First-principles data

## Pt3Zn3Sb2 [Pmm2]
DFT-PBEsol results
DOS within ~0.2 eV of E_F: 0.393 states/eV per atom

## CeRu2Si2 [I4/mmm]
DFT-PBE results
DOS within ~0.2 eV of E_F: 1.089 states/eV per atom
spin polarisation near the Fermi level: 32.68 %
largest single-site spin moment (m_max): 0.376 μB

## AuZn2 [Fm-3m]
DFT-PBE results
DOS within ~0.2 eV of E_F: 0.376 states/eV per atom
mean carrier speed at the Fermi energy: 10.95 10⁵ m/s

## Hg2BiBr [R-3m], pressurized to 4 GPa
DFT (r2SCAN) results
DOS within ~0.2 eV of E_F: 0.410 states/eV per atom
mean carrier speed at the Fermi energy: 6.815 10⁵ m/s

## YSi2 (yttrium disilicide) [P6/mmm], (0001) in-plane biaxial strain of +2%
DFT (LDA) results
DOS within ~0.2 eV of E_F: 0.595 states/eV per atom
E(ε) − E(0): 8.709 meV per atom
mean in-plane stress σ_∥ (positive = tensile): 3.837 GPa

## Ti2NBr [P-6m2], biaxially strained by +2% in the (0001) plane, cell otherwise fixed
DFT (r2SCAN) results
DOS within ~0.2 eV of E_F: 0.502 states/eV per atom
mean carrier speed at the Fermi energy: 3.079 10⁵ m/s

## FeS [Fm-3m]
DFT-PBEsol results
remark: not the ground state
DOS within ~0.2 eV of E_F: 1.487 states/eV per atom
mean carrier speed at the Fermi energy: 3.044 10⁵ m/s
spin polarisation near the Fermi level: -64.88 %
G_H: 34.55 GPa
Hill-averaged Young's modulus: 91.39 GPa
C11: 232.2 GPa

## LuRuB [P-62m], (0001) in-plane biaxial strain of +2%
AM05 results
remark: doubtful
DOS within ~0.2 eV of E_F: 0.767 states/eV per atom

## Pb2HgS2Te [I4mm]
PBEsol+SOC results
DOS within ~0.2 eV of E_F: 0.329 states/eV per atom

## ordered Ta0.5Nb0.5C [R-3m]
DFT (r2SCAN) results
DOS within ~0.2 eV of E_F: 0.326 states/eV per atom
mean carrier speed at the Fermi energy: 7.830 10⁵ m/s

## VNbSe4, sheet
DFT (LDA) results
DOS within ~0.2 eV of E_F: 0.948 states/eV per atom
spin polarisation near the Fermi level: -2.75 %
largest single-site spin moment (m_max): 0.187 μB

## IrNiSi [F-43m]
DFT (r2SCAN) results
DOS within ~0.2 eV of E_F: 0.763 states/eV per atom
mean carrier speed at the Fermi energy: 3.794 10⁵ m/s

## Co (cobalt) [Im-3m]
LDA (VWN) results
DOS within ~0.2 eV of E_F: 1.579 states/eV per atom
mean carrier speed at the Fermi energy: 2.966 10⁵ m/s
spin polarisation near the Fermi level: -80.92 %
largest single-site spin moment (m_max): 1.730 μB
lab value: Co (Im-3m): ordered moment 1.7 μB (film, for Co)

## CoPt3GeSi3 [Pm], pressurized to 2 GPa
DFT-PBE results
DOS within ~0.2 eV of E_F: 0.298 states/eV per atom

## CrFeCoSi [F-43m], at 20 GPa
DFT (r2SCAN) results
remark: doubtful
DOS within ~0.2 eV of E_F: 0.481 states/eV per atom
mean carrier speed at the Fermi energy: 2.381 10⁵ m/s
spin polarisation near the Fermi level: 86.09 %
largest single-site spin moment (m_max): 2.671 μB

## SrBaRhO4 [I4mm], using the SrPbRhO4 cell parameters
DFT-PBE results
remark: doubtful
DOS within ~0.2 eV of E_F: 0.548 states/eV per atom
spin polarisation near the Fermi level: -21.52 %
largest single-site spin moment (m_max): 0.386 μB

## LaPd2 [P6/mmm]
DFT-PBE results
DOS within ~0.2 eV of E_F: 0.587 states/eV per atom
mean carrier speed at the Fermi energy: 4.372 10⁵ m/s

## InAl3 [P-6m2]
DFT-PBEsol results
remark: doubtful
DOS within ~0.2 eV of E_F: 0.433 states/eV per atom
mean carrier speed at the Fermi energy: 11.64 10⁵ m/s

## WCu [P4/nmm]
WC results
DOS within ~0.2 eV of E_F: 0.520 states/eV per atom
mean carrier speed at the Fermi energy: 4.050 10⁵ m/s

## VS2 (vanadium disulfide), two-dimensional (2D) nanosheet
DFT (LDA) results
DOS within ~0.2 eV of E_F: 0.770 states/eV per atom

## WMoTiSi3 [Amm2]
DFT (r2SCAN) results
DOS within ~0.2 eV of E_F: 0.135 states/eV per atom

## Fe2RuNi [R-3m]
PW91 results
DOS within ~0.2 eV of E_F: 1.167 states/eV per atom
mean carrier speed at the Fermi energy: 2.937 10⁵ m/s
spin polarisation near the Fermi level: -20.79 %
largest single-site spin moment (m_max): 2.181 μB

## La2RuAlO6 [P4/mmm], pressurized to 3 GPa
DFT-PBE results
DOS within ~0.2 eV of E_F: 0.352 states/eV per atom
largest single-site spin moment (m_max): 0.000 μB

## ordered Zr0.8Ti0.2N [C2/m]
DFT-PBEsol results
DOS within ~0.2 eV of E_F: 0.372 states/eV per atom